Simulation summary

HSE06 predicts that Ni2PtAu9 [C2/m, monoclinic] has a theoretical band-gap energy of 0.0 eV.
HSE12s predicts that Nb8AsP7 [Cmm2] (+1.6% biaxial strain in the (010) plane, other dimensions held) has a theoretical band-gap energy of 0.0 eV.
r2SCAN+rVV10 predicts that In2Ga4PAs5 [Pmm2, orthorhombic] has a theoretical band-gap energy of 0.6 eV.
rVV10 gives AlAsSiSe [P3m1, trigonal] a theoretical band-gap energy of 0.8 eV.
HSE06 predicts that Pt2CuZn5 [I4/mmm, tetragonal] has a theoretical band-gap energy of 0.0 eV.
AM05 gives SrAs2Sc2O7 [R32, rhombohedral] a theoretical band-gap energy of 4.0 eV.
HSE06 gives Bi2GeO5 [Cmc2_1, orthorhombic] (+2% (001) biaxial strain) a theoretical band-gap energy of 3.9 eV. As measured, Bi2GeO5 (orthorhombic, Cmc21) has an optical gap of 3.35 eV (powder, nanostructure, from absorption edge near 370 nm, nanosheet microflowers, UV-vis diffuse reflectance).
B1WC gives lithium tetraselenophosphate (Li3PSe4) [P-43m, cubic] a theoretical band-gap energy of 3.2 eV.
HSE06 gives ordered In0.25Ga0.75P0.25Sb0.5As0.25 [Pmm2, orthorhombic] (uniaxial [001] strain of -3%) a theoretical band-gap energy of 0.6 eV.
HSE06 predicts that PbLaO2Br [I4mm, tetragonal] has a theoretical band-gap energy of 3.9 eV.
HSE06 gives ordered In0.5Al0.5As0.75Sb0.25 [Pmm2, orthorhombic] a theoretical band-gap energy of 1.0 eV.
r2SCAN+D3(BJ) predicts that zinc silicon arsenide (ZnSiAs2) [Pna2_1, orthorhombic] has a theoretical band-gap energy of 1.3 eV. In experiments on ZnSiAs2 (I-42d), the band gap is 1.7 eV.
HSE06 predicts that wolframite-type gallium tantalate (+2.4% (001) biaxial strain) has a theoretical band-gap energy of 5.2 eV. When unstrained GaTaO4 (P2/c) is measured, the band gap is 4.61 eV (powder, diffuse reflectance).
r2SCAN+rVV10 predicts that SnBi3 [R-3m, rhombohedral] has a theoretical band-gap energy of 0.0 eV.
SCAN gives Na3Ag3Sb2 [R-3m, rhombohedral] a theoretical band-gap energy of 0.4 eV.
SG4 predicts that ordered ZrCuGa0.5Al0.5 [P-6m2, hexagonal] (with the lattice vectors of Zr2Pt2GaAl) has a theoretical band-gap energy of 0.0 eV.
r2SCANh gives AgSbS [Pnma] a theoretical band-gap energy of 0.8 eV.
PBEsol gives CaMg2Sb2 [P-3m1] a theoretical band-gap energy of 0.7 eV.
LDA predicts that Cu2SiS3 [Imm2, orthorhombic] (with the lattice vectors of Cu2GeS3) (remark: doubtful: the gap is so narrow that the bands may be crossed or inverted) has a theoretical band-gap energy of 0.1 eV. In the lab, unstrained Cu2SiS3 (Cc) shows a band gap of 2.56 eV (powder).
r2SCAN0+SOC gives Ba2GaNbO6 [Fm-3m, cubic] a theoretical band-gap energy of 5.9 eV.
HSE06 predicts that AgGa3As2Se2 [P-4m2] (+2.4% biaxial strain in the (110) plane, other dimensions held) has a theoretical band-gap energy of 0.7 eV.
PBEsol gives Ba2BiNbO6 [R-3, rhombohedral] a theoretical band-gap energy of 2.1 eV. Experimentally, Ba2BiNbO6 (double perovskite, R-3) has a band gap of 2.8 eV (film, 300 K, UV-vis-NIR absorption).
HSE06 gives CaAu2 [Imma, orthorhombic] a theoretical band-gap energy of 0.0 eV.
LDA predicts that WRh2Al [P4/mmm, tetragonal] has a theoretical band-gap energy of 0.0 eV.
PBEsol predicts that Ti2P2TeSe [Imm2] has a theoretical band-gap energy of 0.0 eV.
r2SCAN+D3(BJ) gives ordered CuSn0.5Ge0.5O3 [Pmm2, orthorhombic] (remark: not the ground state) a theoretical band-gap energy of 0.8 eV.
LDA predicts that stannic oxide (SnO2) [Fddd, orthorhombic] has a theoretical band-gap energy of 1.7 eV. Experiment gives SnO2 (phase not stated) a band gap of 3.5 eV (approximate value, undoped n-type).
HSE06 predicts that BeZn4SeTe4 [Imm2, orthorhombic] (under biaxial strain of +1.5% in the (001) plane, other dimensions fixed) has a theoretical band-gap energy of 2.2 eV.
GW (G0W0 from PBEsol) gives AlInP2 [Pmn21] a theoretical band-gap energy of 2.2 eV. In the lab, Al0.5In0.5P (alloy, F-43m) shows a smallest direct gap of 2.61 eV (film, 6e+17 carriers per cm³, p-type cladding layer in laser structure, photoreflectance).
r2SCAN predicts that InAl2P3 [P3m1] (+0.5% biaxial strain in the (0001) plane) has a theoretical band-gap energy of 1.6 eV.
HSE06 predicts that MgB2GeN4 [I-42m] (at 4 GPa) has a theoretical band-gap energy of 4.5 eV.
BEEF-vdW gives LaNi4Ge [Cmmm, orthorhombic] a theoretical band-gap energy of 0.0 eV.